First-principles data

Calculations on Hf substituting for Zr in Y4ZrSi3 [P-31m] (1 in 4) with DFT (r2SCAN) yield a unit cell dimension a of 8.331 Å, a lattice parameter c of 6.223 Å, a mean dopant–neighbour distance over the 8 closest atoms of 2.937 Å and a ΔV/V (per-atom volumes) of -0.331 %. With DFT (r2SCAN), we obtain for a silver-for-magnesium substitution in half-Heusler MgCuSb [#216] (12.5% Ag-doped) a unit cell dimension a of 6.182 Å, a mean dopant–neighbour distance over the 4 closest atoms of 2.680 Å and a ΔV/V (per-atom volumes) of -0.202 %. Calculations on a lutetium-for-tantalum substitution in tetragonal Ta2Si (ditantalum silicide) [#140] (site fraction 1/16) with DFT (r2SCAN) yield a unit cell dimension a of 6.198 Å, a lattice parameter c of 5.076 Å, a mean dopant–neighbour distance over the 15 closest atoms of 3.053 Å and a ΔV/V (per-atom volumes) of 1.485 %. With DFT (r2SCAN), we obtain for tetragonal CaIrAl4Si2 [#123] a unit cell dimension a of 4.141 Å and a lattice parameter c of 8.380 Å. Calculations on a zirconium-for-mercury substitution in cinnabar-type mercury selenide [#154] (site fraction 1/12) with DFT (PBEsol) yield a unit cell dimension a of 4.140 Å, a lattice parameter c of 9.996 Å, a mean dopant–neighbour distance over the 2 closest atoms of 2.605 Å and a ΔV/V (per-atom volumes) of 0.564 %. Calculations on orthorhombic TiNbMo6 [#38] with DFT (r2SCAN) yield a unit cell dimension a of 4.482 Å, a lattice constant b of 6.331 Å and a lattice parameter c of 8.934 Å. Calculations on ZrCuGa [P-6m2] with DFT (r2SCAN) yield a unit cell dimension a of 4.163 Å and a lattice parameter c of 6.598 Å. With DFT (r2SCAN), we obtain for As substituting for Se (site 1 of 2) in Cd4SSe3 [Pmn21] (1 in 12) a unit cell dimension a of 8.606 Å, a lattice constant b of 7.376 Å, a lattice parameter c of 7.036 Å, a mean dopant–neighbour distance over the 4 closest atoms of 2.598 Å and a ΔV/V (per-atom volumes) of -0.136 %. Calculations on a nitrogen-for-oxygen substitution (site 2 of 6) in orthorhombic NbTi3O8 [#25] (site fraction 1/16) with DFT (r2SCAN) yield a unit cell dimension a of 3.836 Å, a lattice constant b of 6.059 Å, a lattice parameter c of 8.998 Å, a mean dopant–neighbour distance over the 2 closest atoms of 1.775 Å and a ΔV/V (per-atom volumes) of 0.084 %. Calculations on TaSn2Pt2Se10 [P-3m1] with r²SCAN+D3(BJ) yield a unit cell dimension a of 3.719 Å and a lattice parameter c of 29.36 Å. Calculations on a niobium-for-tungsten substitution (site 2 of 2) in orthorhombic WIrRh2 [#38] (site fraction 1/8) with DFT (r2SCAN) yield a unit cell dimension a of 4.366 Å, a lattice constant b of 5.490 Å, a lattice parameter c of 9.493 Å, a mean dopant–neighbour distance over the 12 closest atoms of 2.737 Å and a ΔV/V (per-atom volumes) of 0.335 %. With r²SCAN+rVV10, we obtain for a palladium-for-bismuth substitution (site 2 of 2) in monoclinic SrBi2O4 [#12] (25% Pd-doped) a unit cell dimension a of 18.58 Å, a lattice constant b of 4.189 Å, a lattice parameter c of 5.805 Å, a mean dopant–neighbour distance over the 4 closest atoms of 2.015 Å and a ΔV/V (per-atom volumes) of -9.375 %. With hybrid DFT (HSE06), we obtain for trigonal Yb2O2Se (ytterbium oxyselenide) [#164] a unit cell dimension a of 3.732 Å, a lattice parameter c of 6.669 Å, a crystallographic density Dx of 9.437 g/cc, a mean nearest-neighbor separation of 2.355 Å and a mean Se–neighbor distance (6 nearest neighbors) of 2.908 Å. Experiment gives Yb2O2Se (P-3m1) a = 3.761, c = 6.697 Å (diffraction). With DFT (PBEsol), we obtain for MnCu2Al Heusler alloy a unit cell dimension a of 5.847 Å, a crystallographic density Dx of 6.944 g/cc, a mean nearest-neighbor separation of 2.532 Å and a mean Cu–neighbor distance (8 nearest neighbors) of 2.532 Å. As measured, MnCu2Al (Fm-3m) has a = 5.949 Å (L21, 298 K) and a density of 6.6 g/cm³ (β, ordered Heusler, calculated from X-ray structure). With DFT (PBEsol), we obtain for a cobalt-for-nickel substitution in monoclinic MgNiSi3 [#12] (site fraction 1/10) a unit cell dimension a of 3.740 Å, a lattice constant b of 21.26 Å, a lattice parameter c of 3.812 Å, a mean dopant–neighbour distance over the 5 closest atoms of 2.222 Å and a ΔV/V (per-atom volumes) of -0.086 %. With DFT (r2SCAN), we obtain for an aluminum-for-titanium substitution in cubic TiSiO4 (titanium orthosilicate) [#216] (site fraction 1/4) a unit cell dimension a of 7.848 Å, a mean dopant–neighbour distance over the 4 closest atoms of 1.733 Å and a ΔV/V (per-atom volumes) of -1.873 %.